gadolinium stannate (Fd-3m, No. 227) was studied in PBEsol+SOC (remark: doubtful), where its largest spin moment on one atom equals 6.741 μB and its largest orbital moment on one atom, in size equals 0.017 μB. In the lab, it shows an ordered moment of 6 μB (pyrochlore, for Gd, 0.1 K, powder neutron diffraction).

Within HSE, the neutral C interstitial in Ir3 Pt1 (I4/mmm, No. 139) (32-atom cell) is found to have a density of states within about 0.4 eV of the Fermi level of 0.793 states/eV per atom.

VIn15 (Fmm2) (middle pair) was studied in r²SCAN, where its shortest distance between the two V atoms equals 5.099 Å.

The neutral Fe vacancy in Fe1 P1 Ta4 (P4/mcc, No. 124) (24-atom cell, from the pure elements) was studied in vdW-DF2 (remark: doubtful: it includes the strain energy of another functional's geometry), where its formation energy equals 1.7 eV.